Calculated properties

crystal; symmetry; case; functional; remark; result; expt.
FeCo4Ga; C2/m; double counting: fixed, kelvin: 600; r²SCAN+DMFT at 600 K with a fixed double counting, paramagnetic; -; "Eg (DMFT, paramagnetic) 0.0 eV; largest dynamically screened local magnetic moment along a single axis in the paramagnetic phase (DMFT) 2.39 Bohr magnetons; largest DMFT instantaneous local moment m_inst along the spin quantisation axis 2.66 Bohr magnetons"; -
La4GeTe3; Cmmm; (201) surface; r²SCAN+rVV10; -; surface energy per unit area 0.66 J m⁻²; -
Ba24HoSc23O60; Pm; -; HSE06; 4f levels left out; computed band gap Eg 4.17 eV; -
Pb27Sn8MoTe36; Pmm2; -; r²SCAN+rVV10; the magnetic order is undecided; "largest site-resolved magnetic moment 2.80 Bohr magnetons; spontaneous magnetization 0.02 T; Fermi-level spin polarization magnitude 87 %; energy advantage of parallel spin alignment over the best alternative arrangement 1 meV per magnetic atom"; -
ZrFe2Si2 (zirconium iron silicide); I4/mmm; -; r2SCAN; -; bulk modulus 161 GPa; -
Ca4Ag3Zn intermetallic; Pmm2; -; r2SCAN; -; formation energy -0.29 eV atom⁻¹; -
Ti2TaTl intermetallic; Cmcm; -; r2SCAN; -; "ρ 10.97 g/cm^3; energy relative to competing phases 64 meV atom⁻¹; E_coh per atom 4.84 eV atom⁻¹; density of states at the Fermi level 1.03 per eV per atom"; -
γ-CuI; F-43m; -; r²SCAN+rVV10; -; total magnetic moment per atom 0.00 μB per atom; -
ramsdellite titania; -; (001) slab; r²SCAN+rVV10; -; ionization potential 7.89 eV; TiO2 (P42/mnm): ionisation energy = 7.36 eV (single crystal, (001) face, photoelectron spectroscopy)
CaCu4Al8 intermetallic; I4/mmm; -; r²SCAN+rVV10; -; formation energy -0.28 eV atom⁻¹; -
ZnBeSe2 (zinc beryllium selenide); I-42d; -; G0W0 from r²SCAN, before the exciton; -; computed G0W0 band gap without excitonic effects 4.04 eV; -
Li2Mg intermetallic; C2/m; -; r²SCAN+rVV10; -; "elongation of the equilibrium crystal habit 1.01; flatness of the crystal's equilibrium form 1.053; fraction of the Wulff shape covered by the predominant {hkl} family 15 %; area-weighted mean surface energy from the Wulff construction 0.66 J m⁻²; ΔEf (5 nm particle) 0.078 eV atom⁻¹; equilibrium morphology sphericity 0.96"; -
cinnabar (mercuric sulfide); P3_221; -; an optimally tuned hybrid with spin-orbit coupling; -; computed band gap Eg 2.36 eV; band gap = 2.0 eV
Tb3NS3; Pnma; -; HSE06; 4f levels left out; computed band gap Eg 2.26 eV; -
Hg2BeTe3; Cmc21; -; r²SCAN+rVV10; -; "hydrogenic donor binding energy 4.3 meV; effective donor Bohr radius aD 105.2 Å; static dielectric constant for point-charge screening 15.9"; -
Ta24W7Bi intermetallic; Fm-3m; -; r2SCAN; -; "G 66 GPa; Young's modulus E 180 GPa"; -
V3CP; Cmcm; -; r2SCAN; -; total magnetic moment per atom 0.00 μB per atom; -
AgCu2AsS4; I-42m; Cu monovacancy; the study of a defect (r²SCAN, against HSE06's band edges); -; defect formation energy at mid-gap under the most favorable growth conditions 0.03 eV; -
La8P4Se3; C2/m; -; r2SCAN; -; mean atomic volume 29.7 Å³/atom; -
AgMo6S8; R-3; -; r2SCAN; -; "ρ 5.69 g/cm^3; energy relative to competing phases 31 meV atom⁻¹; E_coh per atom 4.77 eV atom⁻¹; density of states at the Fermi level 0.53 per eV per atom"; -
SrAgAs (strontium silver arsenide); P6_3/mmc; -; r2SCAN; -; formation energy -0.93 eV atom⁻¹; -
Sc4P3Te; P6_3/mmc; -; r2SCAN; -; formation energy -1.67 eV atom⁻¹; -
Fe5AlSi4 (iron aluminum silicide); R-3m; -; r2SCAN; -; "ρ 6.74 g/cm^3; E_coh per atom 4.86 eV atom⁻¹; density of states at the Fermi level 0.163 per eV per atom"; -
cubic Y2O3; Ia-3; -; r²SCAN+U+rVV10; -; "G 66 GPa; Young's modulus E 173 GPa"; shear modulus = 67 GPa, Young's modulus = 173 GPa
BiScTe3 (bismuth scandium telluride); R3m; neutral Bi monovacancy; r²SCAN+rVV10; -; net magnetic moment of the vacancy supercell relative to the pristine supercell 0.00 Bohr magnetons; -
IrAsSe; P2_13; (210) slab; r2SCAN; may be polar; surface energy per unit area 1.70 J m⁻²; -
W15Ru48Al intermetallic; Fmm2; -; r2SCAN; -; bulk modulus 327 GPa; -
Dy2PdZn16 intermetallic; R3m; -; r2SCAN; -; mean atomic volume 15.4 Å³/atom; -
Mg6TiO8 (magnesium titanium oxide); Fm-3m; -; DD-RSH-CAM; -; computed minimum direct energy gap less the fundamental gap with the dielectric-dependent range-separated hybrid DD-RSH-CAM 0.01 eV; -
AgCuIn2Sn2S8; C222_1; (111) slab; r²SCAN+rVV10; may be polar; surface energy per unit area 0.70 J m⁻²; -
Sc2CoSi2; C2/m; -; PBEsol; -; "G 84 GPa; Young's modulus E 207 GPa"; -
Sc4AgZn3 intermetallic; R-3m; (02-21) slab; r2SCAN; -; E_vac − EF 3.39 eV; -